Formula	Symmetry	System	Method	Result	measured
TlGaSeTe	C2	-	GGA-PBE	density 6.385 g/cm³; mean distance to the nearest neighbour 2.737 Å; lattice constant a 10.72 Å; lattice constant b 8.434 Å; lattice constant c 6.953 Å; β of the conventional cell 127.3 °	-
Pb4S2SeTe	Pm	-	rev-vdW-DF2	density 7.703 g/cm³; mean distance to the nearest neighbour 2.945 Å; lattice constant a 4.387 Å; lattice constant b 4.356 Å; lattice constant c 12.40 Å; β of the conventional cell 90.47 °	-
rock-salt InN	Fm-3m	-	GGA-PBE	density 8.246 g/cm³; mean distance to the nearest neighbour 2.350 Å; lattice constant a 4.699 Å; mean distance from the In site to its 6 nearest neighbours 2.350 Å	InN (wurtzite, P63mc): density 6810 kg/m³ (300 K)
Pb2SeS	P4mm	-	rev-vdW-DF2	density 7.800 g/cm³; mean distance to the nearest neighbour 3.003 Å; lattice constant a 4.285 Å; lattice constant c 6.094 Å; mean distance from the Pb site to its 3 nearest neighbours 3.021 Å	-
Co7PdSi4	Pmm2	-	GGA-PBEsol	density 8.008 g/cm³; mean distance to the nearest neighbour 2.297 Å; lattice constant a 3.644 Å; lattice constant b 4.810 Å; lattice constant c 7.469 Å; mean distance from the Pd site to its 11 nearest neighbours 2.566 Å	-
ordered Ti0.25Zr0.75O2	P-4m2	-	GGA-PBEsol	density 5.781 g/cm³; mean distance to the nearest neighbour 2.031 Å; lattice constant a 3.537 Å; lattice constant c 10.32 Å; mean distance from the Ti site to its 4 nearest neighbours 1.987 Å	-
AsCa3P	Pmm2	-	GGA-PBEsol	density 2.384 g/cm³; mean distance to the nearest neighbour 2.875 Å; lattice constant a 4.664 Å; lattice constant b 4.909 Å; lattice constant c 6.880 Å; mean distance from the As site to its 6 nearest neighbours 2.976 Å	-
cubic antiperovskite Ca3GeO	Pm-3m	-	r²SCAN	density 3.308 g/cm³; mean distance to the nearest neighbour 2.553 Å; lattice constant a 4.715 Å; mean distance from the Ge site to its 12 nearest neighbours 3.334 Å	a = 4.728 Å (diffraction)
ordered PbZr0.5Ti0.5O3	R3m	-	r²SCAN	density 7.970 g/cm³; mean distance to the nearest neighbour 2.061 Å; lattice constant a 5.737 Å; lattice constant c 14.24 Å	-
GeHf2N4	Pm	-	GGA-PBEsol	density 7.726 g/cm³; mean distance to the nearest neighbour 1.938 Å; lattice constant a 8.275 Å; lattice constant b 3.358 Å; lattice constant c 8.307 Å; β of the conventional cell 115.3 °	-
TaAsO	C2/m	-	GGA-PBEsol	density 7.493 g/cm³; mean distance to the nearest neighbour 2.099 Å; lattice constant a 18.61 Å; lattice constant b 3.796 Å; lattice constant c 7.377 Å; β of the conventional cell 112.3 °	-
CuInPb2	P4/mmm	-	GGA-PBEsol	density 10.25 g/cm³; mean distance to the nearest neighbour 3.191 Å; lattice constant a 4.741 Å; lattice constant c 4.273 Å; mean distance from the Pb site to its 12 nearest neighbours 3.245 Å	-
CNTa2Ti2	Pm	-	GGA-PBE	density 10.13 g/cm³; mean distance to the nearest neighbour 2.120 Å; lattice constant a 4.915 Å; lattice constant b 3.073 Å; lattice constant c 5.251 Å; β of the conventional cell 90.15 °	-
MnMg4S5	P3m1	-	GGA-PBE	density 2.267 g/cm³; mean distance to the nearest neighbour 2.452 Å; lattice constant a 4.044 Å; lattice constant c 32.33 Å; mean distance from the Mg site to its 4 nearest neighbours 2.464 Å	-
ordered Ba0.75Sr0.25Te	Pm-3m	-1% uniaxial deformation along [110]	GGA-PBEsol	density 5.195 g/cm³; mean distance to the nearest neighbour 3.427 Å; shortest distance from Ba to its first shell of neighbours 3.427 Å; longest distance from Ba to its first shell of neighbours 3.436 Å; mean transverse strain 0.314 %	-
ordered AgInSe1.75S0.25	R3m	-	GGA-PBEsol	density 7.172 g/cm³; mean distance to the nearest neighbour 2.737 Å; lattice constant a 7.852 Å; lattice constant c 19.20 Å; mean distance from the In site to its 6 nearest neighbours 2.775 Å	-
Cd3Se2Te	Immm	-	GGA-PBE	density 6.847 g/cm³; mean distance to the nearest neighbour 2.851 Å; lattice constant a 4.099 Å; lattice constant b 5.895 Å; lattice constant c 12.50 Å; mean distance from the Cd site to its 6 nearest neighbours 2.933 Å	-
Co2Pt3Si10	I4/mmm	-	r²SCAN	density 7.546 g/cm³; mean distance to the nearest neighbour 2.373 Å; lattice constant a 3.853 Å; lattice constant c 29.17 Å; mean distance from the Pt site to its 8 nearest neighbours 2.484 Å	-
alpha-PbO2-type O2Sn	-	-	LDA	density 7.138 g/cm³; lattice constant a 4.713 Å; lattice constant b 5.705 Å; mean distance from the Sn site to its 7 nearest neighbours 2.228 Å	a = 4.714, b = 5.727, c = 5.214 Å (powder, X-ray diffraction, on the paper's own axes); O2Sn (tetragonal, hexagonal or orthorhombic): density 6.95 g/cm³
L10 PdFe	P4/mmm	-	GGA-PBE	density 9.742 g/cm³; mean distance to the nearest neighbour 2.687 Å; lattice constant a 2.709 Å; lattice constant c 3.769 Å; mean distance from the Pd site to its 12 nearest neighbours 2.694 Å	a = 2.73, c = 3.73 Å (L1_0, small primitive tetragonal cell)
CoPdSi4	R-3m	-	GGA-PBE	density 5.325 g/cm³; mean distance to the nearest neighbour 2.346 Å; lattice constant a 3.878 Å; lattice constant c 39.90 Å; mean distance from the Pd site to its 8 nearest neighbours 2.496 Å	-
HgMg5O6	Cmmm	-	GGA-PBEsol	density 5.514 g/cm³; mean distance to the nearest neighbour 2.110 Å; lattice constant a 4.399 Å; lattice constant b 13.11 Å; lattice constant c 4.366 Å; mean distance from the Hg site to its 6 nearest neighbours 2.253 Å	-
CuIn4Pd	I422	-	GGA-PBE	density 8.463 g/cm³; mean distance to the nearest neighbour 2.822 Å; lattice constant a 6.726 Å; lattice constant c 5.459 Å; mean distance from the Pd site to its 10 nearest neighbours 2.841 Å	-
ordered Rb0.75Na0.25LiS	P-43m	-	GGA-PBE	density 2.208 g/cm³; mean distance to the nearest neighbour 2.914 Å; lattice constant a 6.893 Å; mean distance from the Rb site to its 4 nearest neighbours 3.066 Å	-
cubic BaO3Sn	-	initial space group P4mm	GGA-PBEsol	density 7.141 g/cm³; mean distance to the nearest neighbour 2.239 Å; lattice constant a 4.135 Å; shortest distance from Sn to another atom 2.067 Å	density 7.24 g/cm³, a = 4.109 Å (cubic perovskite)
Ga3Y	Pm-3m	-	r²SCAN	density 6.464 g/cm³; mean distance to the nearest neighbour 3.003 Å; lattice constant a 4.246 Å; mean distance from the Ga site to its 12 nearest neighbours 3.003 Å	-
BrCu2N2Ta	P-6m2	-	LDA	density 9.184 g/cm³; mean distance to the nearest neighbour 2.109 Å; lattice constant a 3.075 Å; lattice constant c 9.185 Å; mean distance from the Ta site to its 6 nearest neighbours 2.169 Å	-
AlO6Y3	Cm	-	GGA-PBE	density 4.832 g/cm³; mean distance to the nearest neighbour 2.063 Å; lattice constant a 13.80 Å; lattice constant b 3.488 Å; lattice constant c 5.983 Å; β of the conventional cell 111.6 °	-
Ba2C6CdNi	Fm-3m	-	GGA-PBEsol	density 5.654 g/cm³; mean distance to the nearest neighbour 2.143 Å; lattice constant a 8.473 Å; mean distance from the Ni site to its 6 nearest neighbours 1.864 Å	-
GeSe3Sr	R32	-	GGA-PBE	density 4.621 g/cm³; mean distance to the nearest neighbour 2.713 Å; lattice constant a 7.417 Å; lattice constant c 17.98 Å; mean distance from the Se site to its 2 nearest neighbours 2.665 Å	-
ordered SrZr0.5Hf0.5O3	Fm-3m	-	r²SCAN	density 6.385 g/cm³; mean distance to the nearest neighbour 2.228 Å; lattice constant a 8.256 Å; mean distance from the Hf site to its 6 nearest neighbours 2.053 Å	-
HgS	P63mc	-	r²SCAN	density 7.378 g/cm³; mean distance to the nearest neighbour 2.571 Å; lattice constant a 4.199 Å; lattice constant c 27.43 Å; mean distance from the Hg site to its 4 nearest neighbours 2.572 Å	HgS (phase not stated): density 7.73 g/cm³